Task: estimate the r²SCAN result for Sr8N4O (F-43m).
Answer: average volume per atom 25.2 Å3/atom

Task: estimate the PBEsol result for MgPb2Se4Sn (C2/m).
Answer: average volume per atom 25.9 Å3/atom

Task: estimate the MACE-MPA-0 (machine-learned potential) result for FeMn (P-3m1).
Answer: average volume per atom 10.5 Å3/atom

Q: What does PBEsol give for AuIrV6 (Pm-3)?
A: The average volume per atom is 13.5 Å3/atom.

Task: estimate the PBEsol result for B2BaIrRh (I-4m2).
Answer: average volume per atom 17.1 Å3/atom

Task: estimate the PBEsol result for MnNiSn (F-43m).
Answer: average volume per atom 16.1 Å3/atom

Q: What does r²SCAN give for rocksalt hafnium monoboride?
A: The average volume per atom is 14.0 Å3/atom.

Q: What does EAM (force field) give for Co2Fe3 (P4/mmm)?
A: The average volume per atom is 11.4 Å3/atom.

Task: estimate the r²SCAN result for Ca6O2SiSn (I4/mmm).
Answer: average volume per atom 21.7 Å3/atom

Task: estimate the r²SCAN result for VPd2NiGe2 (P21/m).
Answer: average volume per atom 14.1 Å3/atom

Q: What does PBEsol give for Bi5In2Ni4Sn (P-42m)?
A: The average volume per atom is 22.1 Å3/atom.

Task: estimate the PBEsol result for VIr2Al8 (Immm).
Answer: average volume per atom 14.9 Å3/atom

Task: estimate the PBEsol result for AlB2-type uranium diboride.
Answer: average volume per atom 10.7 Å3/atom
When UB2 (P6/mmm) is measured, the volume is 11.28 Å³/atom (diffraction).

Q: What does MS0 give for Y2S2Te (Immm)?
A: The average volume per atom is 30.6 Å3/atom.

Task: estimate the HSE06 result for GeMgO6SiZn (Cm).
Answer: average volume per atom 8.7 Å3/atom

Q: What does r²SCAN give for HgS3Te2Zn4 (Cm)?
A: The average volume per atom is 24.0 Å3/atom.

Q: What does vdW-DF-C09 give for O1-nickel(IV) oxide (P-3m1)?
A: The average volume per atom is 9.3 Å3/atom.

Task: estimate the vdW-DF-cx result for CsSn2Br5 (I4/mcm).
Answer: average volume per atom 33.3 Å3/atom
When it is measured, the volume is 34.36 Å³/atom (diffraction).

Task: estimate the HSE06 result for Ge2O8TiZr (Cmm2).
Answer: average volume per atom 10.4 Å3/atom

Q: What does EAM (force field) give for Ag10AuCu3 (Pm)?
A: The average volume per atom is 16.1 Å3/atom.

Q: What does rVV10 give for Cl8FH3La4 (Imm2)?
A: The average volume per atom is 23.1 Å3/atom.

Q: What does r2SCAN+D3(BJ) give for CuSeY2 (Cmcm)?
A: The average volume per atom is 22.6 Å3/atom.

Q: What does PBEsol give for RuIr3 (R-3m)?
A: The average volume per atom is 13.9 Å3/atom.

Q: What does PBEsol give for Ag5CuTi4 (Amm2)?
A: The average volume per atom is 16.1 Å3/atom.

Task: estimate the PBEsol+D3 result for Br5CsInRb (Pmmm).
Answer: average volume per atom 37.8 Å3/atom

Task: estimate the PET-OMat-S (machine-learned potential) result for AuNi4 (C2/m).
Answer: average volume per atom 12.2 Å3/atom

Q: What does PBEsol give for XA-type CoFe2Si?
A: The average volume per atom is 10.6 Å3/atom.

Q: What does r2SCAN+D3(BJ)-ATM give for MgRu2Sc3 (P4/mmm)?
A: The average volume per atom is 18.6 Å3/atom.

Q: What does PBEsol give for As2TiW (Pmc21)?
A: The average volume per atom is 16.2 Å3/atom.

Q: What does PET-OMat-S (machine-learned potential) give for Ti3VMn4 (P4/mmm)?
A: The average volume per atom is 12.9 Å3/atom.

Task: estimate the HSE06 result for CdInLiTe3 (P1).
Answer: average volume per atom 33.8 Å3/atom

Q: What does r²SCAN give for Cr2V3W6 (C2/m)?
A: The average volume per atom is 14.4 Å3/atom.